Calculations on CoO (cobalt monoxide) (space group P4₂/mmc, no. 131) (at the lattice parameters of CrO) with HSE06 (remark: doubtful; without LO-TO splitting) yield a top zone-centre optical mode of 651 cm^-1. Experiment gives CoO (Fm-3m) a highest zone-centre phonon of 336 cm⁻¹ (at room temperature, by infrared reflectivity, on a single crystal).

Calculations on ordered Mg₀.₂₅Hg₀.₇₅Te (space group P-43m, no. 215) with r2SCAN+rVV10 yield a theoretical min. direct gap of 0.355 eV.

Calculations on TiGa (space group Amm2, no. 38) with MS-PBEl (remark: doubtful: it includes the strain energy of another functional's geometry) yield an energy difference ΔE with respect to the P4/mmm phase of 76.30 meV/atom.

Calculations on cubic BaZrO3 (space group Pm-3m) with r2SCAN yield a theoretical E_gap of 3.73 eV. Experimentally, it has a band gap of 4.93 eV (powder, diffuse reflectance).

Calculations on ordered Mg₂Ta₀.₅Nb₀.₅N₃ (space group C2, no. 5) with PBEsol yield a transverse elastic wave velocity in the polycrystal of 4.789 km s⁻¹ and a Debye temperature from elastic constants of 723.3 K.

With rVV10, we obtain for In2Ga2As2PSb (space group Cmm2) (remark: doubtful: it includes the strain energy of another functional's geometry) an enthalpy of formation of -0.17 eV per atom.

With PBEsol, we obtain for Hg3Cu (space group Pm-3m) a density of electronic states g(E) within roughly 0.4 eV on either side of the Fermi level of 0.351 states/eV per atom and a Γ-point frequency of the computational cell's topmost phonon branch of 139.9 cm^-1.

Calculations on Y₂SiAlC (space group P4/mmm, no. 123) with PET-OMat-S (machine-learned potential) yield a bulk modulus B0 of 93 GPa.

With PBEsol, we obtain for magnesium metasilicate post-perovskite (space group Cmcm, no. 63) a lowest zone-center optical phonon frequency (negative if imaginary) of 207.5 cm^-1, an average high-frequency dielectric constant of 3.426 and a n∞ (orientational average) of 1.851. When MgSiO3 (Pbca) is measured, the electronic permittivity is 2.76 (along a, 60 K, polarised infrared reflectance). When MgSiO3 (enstatite) is measured, the refractive index is 1.65 (approximate average index).

Calculations on Ga3AlAs3Sb (space group Amm2) with PBEsol (remark: doubtful: the gap is so narrow that the bands may be inverted) yield an effective mass of electrons of 0.04 m_e.

With r2SCAN, we obtain for TaPt₂ (space group Cmcm, no. 63) (uniaxial [100] strain of -0.75%) a volume per atom of 16.1 Å³ per atom. Measurements on unstrained TaPt2 (Cmcm) find a volume of 15.90 Å³/atom (diffraction).

With SOGGA, we obtain for WZnAl2 (space group I-4m2) (+2% biaxial strain in the (001) plane, other dimensions held) (remark: without LO-TO splitting) a top zone-centre optical mode of 336 cm^-1.

Calculations on Y₄RuCo (space group I422, no. 97) with HSE06 yield an enthalpy of formation of -0.13 eV per atom.

With PBEsol, we obtain for TiNbNi (space group I4mm, no. 107) a Debye temperature from elastic constants of 330.3 K.

Calculations on LiFeF₄ (space group Cmmm, no. 65) with PBEsol yield an enthalpy of formation of -2.40 eV per atom.

With PBEsol, we obtain for Al4PN2Sb (space group P-4m2) a density of electronic states g(E) within roughly 0.2 eV on either side of the Fermi level of 0.226 states/eV per atom, a Hill shear modulus of 38.98 GPa, a Hill Young's modulus EH of 104.5 GPa, a C11 of 158.7 GPa, a C12 of 91.03 GPa and a C13 of 87.63 GPa.

With PET-OMAD-S (machine-learned potential), we obtain for Ca2PBr (space group R-3m) a Hill shear modulus of 23.12 GPa, a Hill Young's modulus EH of 57.26 GPa, a C11 of 77.61 GPa, a C12 of 22.45 GPa, a C13 of 18.68 GPa and a C33 of 57.20 GPa.

With optB88-vdW, we obtain for full-Heusler Co₂FeAl (uniaxial [111] strain of -0.75%) a density of electronic states g(E) within roughly 0.2 eV on either side of the Fermi level of 0.292 states/eV per atom, an avg. Fermi velocity vF of 5.834 10⁵ m/s, a spin polarization near the Fermi level of 46.26 %, a largest single-site spin moment (m_max) of 2.689 μB, a strain energy per atom of 0.688 meV/atom and a uniaxial stress (tension positive) of -2.537 GPa. In experiments on CoFe0.5Al0.5 (Pm-3m), the ordered moment is 2.68 μB (film, 10 nm, for Fe, 300 K, XMCD sum rules).

Calculations on Sc₂Pd₃In₂ (space group R-3m, no. 166) with PBEsol yield a volume per atom of 18.7 Å³ per atom.

Calculations on GaAlO2 (space group R-3m) with PBEsol (remark: without LO-TO splitting) yield a top zone-centre optical mode of 698 cm^-1.

Calculations on ordered ZnGe₀.₅Si₀.₅N₂ (space group Pm, no. 6) with PET-OMAD-S (machine-learned potential) yield a volume per atom of 11.0 Å³ per atom.

Calculations on rock-salt InAs (space group Fm-3m) (+2% biaxial strain in the (001) plane) with HISS yield a theoretical E_gap of 0.00 eV. Measurements on unstrained InAs (F-43m) find a band gap of 0.36 eV.

With PET-OMAD-S (machine-learned potential), we obtain for TaNb₂N₃ (space group Amm2, no. 38) a volume per atom of 10.7 Å³ per atom.

Calculations on CaCu₄In (space group F-43m, no. 216) (uniaxial [001] strain of +0.75%) with HSE06 yield a lowest zone-center optical phonon frequency (negative if imaginary) of 98.24 cm^-1.

Calculations on ordered In₀.₅Ga₀.₅S₀.₅Se₀.₅ (space group P6₃mc, no. 186) (+0.75% shear deformation between [1-100] and [0001]) with rVV10 yield a lowest zone-center optical phonon frequency (negative if imaginary) of 17.37 cm^-1.

With r2SCAN, we obtain for LaFeSi2 (space group C2/m) a theoretical E_gap of 0.00 eV.

With r2SCAN, we obtain for InGaS2 (space group P21/m) (+2.4% biaxial strain in the (010) plane) a lowest zone-center optical phonon frequency (negative if imaginary) of 35.90 cm^-1.

Calculations on alpha-germanium monotelluride with PET-MAD-S 1.6 (machine-learned potential) yield a volume per atom of 27.8 Å³ per atom. Experimentally, GeTe (Fm-3m) has a volume of 26.81 Å³/atom (diffraction).

Calculations on Cu₂RhAl₃ (space group Cmmm, no. 65) with LDA yield a theoretical E_gap of 0.00 eV.

Calculations on VAu₄ (space group I4/mmm, no. 139) ((001) in-plane biaxial strain of +3%, no out-of-plane cell relaxation) with r2SCAN (remark: without LO-TO splitting) yield a top zone-centre optical mode of 222 cm^-1.

Calculations on Sr₂CN₂F₂ (space group P-3m1, no. 164) with optB88-vdW yield a theoretical min. direct gap of 3.782 eV.

With PET-OMat-S (machine-learned potential), we obtain for MgZnCdHgSe4 (space group I-4) a volume per atom of 27.7 Å³ per atom.